Li3AgS2 in I-42d was studied in r2SCANh, where its mean atomic volume equals 17 A^3/atom.

KPd2As in No. 166 was studied in r²SCAN, where its mass per unit volume equals 5.18 g/cm3, its formation energy ΔEcp relative to the most competing phases equals 79 meV per atom, its atomization energy per atom equals 3.35 eV atom⁻¹ and its DOS at the Fermi level equals 0.92 per eV per atom.

Within r²SCAN, BaRh5SnGe2 in No. 63 is found to have a net magnetization of 0.0 μ_B/atom.

NaF(BF4) in No. 2 was studied in r²SCAN, where its incompressibility equals 17 GPa.

Within HSE, Na4AgBr5 in R-3m is found to have a computed direct band gap of 3.99 eV.

layered lithium chromite (double counting: following, kelvin: 600) was studied in PBEsol+DMFT at 600 K, where its spectral weight on magnetic ions normalised to the total at the poorer edge of the DMFT energy gap, assigned 0 if there is no gap or a broad band sets it equals 80 % and its DMFT average long-lived local moment per Cr atom equals 2.9 μB.

Ag4Mn3O8 in P4332 was studied in r2SCAN+U, where its mass per unit volume equals 6.53 g/cm3 and its formation energy ΔEcp relative to the most competing phases equals 50 meV per atom.

Within HSE, RbAg2Cl3 in No. 36 is found to have a mean atomic volume of 33 A^3/atom.

Sr3Ag2Zn4Ga6 in No. 139 was studied in GGA-PBEsol, where its heat of formation equals -0.4 eV atom⁻¹.

Within GGA-PBE, TmPtGa in No. 189 (remark: 4f moments left out) is found to have a net magnetization of 0.0 μ_B/atom.

LiNiF4 in No. 12 was studied in r2SCAN+U, where its net magnetization equals 0.0 μ_B/atom.

Within r2SCAN+U, Li3Co4O7 in Cm is found to have a mean atomic volume of 8 A^3/atom.

Within r²SCAN, LT-zirconium(IV) molybdate is found to have a mean atomic volume of 18 A^3/atom. In experiments on ZrMo2O8 (Pmn21), the volume is 17.87 Å³/atom (diffraction).

sodium barium orthovanadate in No. 1 was studied in r2SCAN+U, where its mass per unit volume equals 4.21 g/cm3.

LiScS2 in No. 123 was studied in r²SCAN, where its heat of formation equals -1.9 eV atom⁻¹.

Within GGA-PBE, CsCaBi in No. 129 is found to have a mass per unit volume of 4.55 g/cm3, a formation energy ΔEcp relative to the most competing phases of -109 meV per atom and an atomization energy per atom of 2.46 eV atom⁻¹.

Within r2SCANh, Cu2GaAlS4 in No. 82 is found to have a computed direct band gap of 2.50 eV, a mass per unit volume of 3.95 g/cm3 and a formation energy ΔEcp relative to the most competing phases of 1 meV per atom.

CsAgO in No. 139 was studied in r2SCAN+rVV10, where its net magnetization equals 0.0 μ_B/atom.

plumboselite (Pb3O2(SeO3)) in Cmc21 was studied in HSE, where its computed direct band gap equals 3.28 eV.

Within r2SCAN+U, CrNbVO6 in No. 33 is found to have a heat of formation of -2.7 eV atom⁻¹.

Within r²SCAN, Rb2NaCrI6 in P-3m1 is found to have a mean atomic volume of 43 A^3/atom.

Within r²SCAN, Ca2MnGaO5 in No. 46 is found to have a heat of formation of -2.7 eV atom⁻¹.

Li7Al3SiAs in No. 160 was studied in GGA-PBE, where its mean atomic volume equals 16 A^3/atom.

Within r2SCAN+rVV10, Mg2GeTeBr4 in No. 164 is found to have a net magnetization of 0.0 μ_B/atom.

Ba3Er4O9 in No. 155 was studied in HSE (remark: 4f levels left out), where its computed direct band gap equals 4.83 eV.

Within GGA-PBEsol, CsAlTiO4 in No. 12 is found to have a mean atomic volume of 18 A^3/atom.

Within r²SCAN, CsLiHgS2 in No. 67 is found to have a mean atomic volume of 26 A^3/atom.

Mg2TaN3 in No. 44 was studied in GGA-PBE, where its computed direct band gap equals 1.69 eV.

Within r²SCAN, RbTlSeO3 in No. 164 is found to have a mean atomic volume of 21 A^3/atom.

Within r2SCAN+U, FeCrO2(OH)2 in No. 9 is found to have a largest atomic magnetic moment of 3.92 μB, a spontaneous magnetization of 0.00 T and an energy of the lowest non-ferromagnetic order relative to the ferromagnetic state of -90 meV per magnetic atom.

Within r2SCAN+D4, PCl4 in Cm is found to have a mass per unit volume of 1.95 g/cm3 and a formation energy ΔEcp relative to the most competing phases of 47 meV per atom.

Within r²SCAN, CoRuP in No. 129 is found to have a net magnetization of 0.0 μ_B/atom.